PBE run on tetragonal IrCuAl2 [No. 123], (100) plane strained biaxially by -3%, remaining dimensions unchanged finished: electronic density of states near the Fermi level (within about 0.2 eV) = 0.275 states/eV per atom, mean in-plane stress (negative in compression) = -13.01 GPa
PBEsol run on tetragonal KNaTa2S6 [No. 123], external pressure of 8 GPa (remark: doubtful) finished: electronic density of states near the Fermi level (within about 0.2 eV) = 0.287 states/eV per atom
PBE run on Y3Co13C2 [P6/mmm] finished: heat of formation = -0.14 eV/atom
CHGNet 0.3.0 (machine-learned potential) run on double perovskite Ba2ScNbO6 finished: atomic volume = 14.5 Å^3/atom
RPBE run on tetragonal Ag2TaNbO6 [No. 123] (remark: doubtful: it includes the strain energy of another functional's geometry) finished: heat of formation = -1.76 eV/atom
PBE run on Sb2S2Te [I41md] (remark: doubtful: it relaxed to a cell whose proportions differ from the given one's by over 8%) finished: hole eff. mass (directional harmonic avg.) = 1.828 m0
PBEsol run on wurtzite HgTe [No. 186] (remark: doubtful) finished: C44 = 11.25 GPa, ν_H = 0.357, polycrystalline longitudinal sound velocity = 2.744 km s⁻¹, polycrystalline transverse sound velocity = 1.294 km s⁻¹, θ_D^el = 133.1 K; vs measured: HgTe (F-43m): Poisson's ratio 0.344 (isotropic average of measured elastic constants), longitudinal speed of sound 2.76 km/s (298 K); HgTe (zinc blende, F-43m): Debye temperature 142 K (from elastic constants)
PET-MAD-S 1.6+D3(BJ) (machine-learned potential) run on trigonal In3GaSe2S2 [No. 156], external pressure of 1.5 GPa finished: atomic volume = 25.4 Å^3/atom
rSCAN run on orthorhombic Ge2N2O [No. 36], (010) plane strained biaxially by -1% finished: theoretical bandgap energy = 3.07 eV
PBEsol+U run on HfZrTi2O8 [C222], +1.5% biaxial strain in the (001) plane finished: atomic volume = 12.9 Å^3/atom
r2SCAN run on As2CO5 [Imm2] (remark: doubtful: it includes the strain energy of another functional's geometry) finished: heat of formation = -0.88 eV/atom
PBE run on monoclinic Sn2CdSeTe2 [No. 11] finished: mean Cd-site bond distance (CN = 6) = 3.011 Å
rev-vdW-DF2 run on Ru, (0001) plane strained biaxially by +2.25% finished: electronic density of states near the Fermi level (within about 0.2 eV) = 0.823 states/eV per atom, average Fermi velocity = 6.576 10⁵ m/s, total energy per atom referenced to zero strain = 26.30 meV atom⁻¹, mean in-plane stress (negative in compression) = 12.99 GPa
PBEsol run on ZrPtNi2Si4 [Pm] finished: shortest bond length from Ni to its first coordination sphere = 2.235 Å, maximum first-shell Ni–neighbour separation r_max = 2.798 Å
r2SCAN run on hexagonal diamond Si [No. 194], +2.4% [0001] uniaxial strain finished: atomic volume = 20.5 Å^3/atom; vs measured: unstrained Si (Fd-3m): volume 20.02 Å³/atom (298 K, diffraction)
r2SCAN run on cubic In2Si2O7 [No. 227] finished: theoretical bandgap energy = 2.67 eV